Computed values

Compound, Symmetry, Case, Theory, Remark, Magnetic moment per atom [Bohr magnetons per atom], lab value
tetragonal Sr2TiRuO6, "I4/m, #87", at a pressure of 10 GPa, TM, -, 0.2, -
MnCo2Ge, Fm-3m, +1.6% uniaxial strain along [111], LAK, -, 1.3, "unstrained MnCo2Ge (L2_1, Fm-3m): saturation moment per atom = 1.21 μB"
tetragonal FeIr4, "I4/m, #87", -, HISS, not the ground state, 0.8, -
ilmenite nickel titanium trioxide, -, -1% uniaxial deformation along [0001], PBEsol+U, not the ground state, 0.4, "unstrained NiTiO3 (R-3): saturation moment per atom = 0.446 μB (in a saturating field, 1.5 K, pulsed-field magnetisation)"